Mg2ZnN2 (space group #139) by r2SCAN meta-GGA -> magnetic moment 0.00 μB per atom
InGeSe3 (space group #162) by HSE06 hybrid DFT -> calculated band gap 1.52 eV
NaTlBi4 (space group #63), (221) slab by r2SCAN+rVV10 (remark: perhaps lowered by a distortion) -> surface energy 0.38 J/m²
Ag2SnTeS2 (space group #36) by r2SCAN+rVV10 -> formation energy -0.22 eV per atom
La4GeSe3 (space group #139) by r2SCAN meta-GGA -> formation energy -2.02 eV per atom
Ba3La4O9 (space group R3) by HSE06 hybrid DFT -> complexity factor of the electrons in HSE06 0.9, electron mass in HSE06, in the lightest direction 0.52 mₑ, electron mass in HSE06, in the heaviest direction 0.63 mₑ, least vertical distance from the electrons' band to the next, near its edge, in HSE06 1.06 eV, assured complexity factor of the electrons in HSE06 0.9, assured density-of-states mass of the electrons in HSE06 0.56 mₑ
Nb2PtTe6 (space group C2/m), (20-1) surface by r2SCAN+rVV10 -> surface energy 0.20 J/m²
Ni20Sn3B6 (space group #225) by r2SCAN meta-GGA -> volume 10.2 Å³ per atom; vs experiment: volume = 10.26 Å³/atom (diffraction)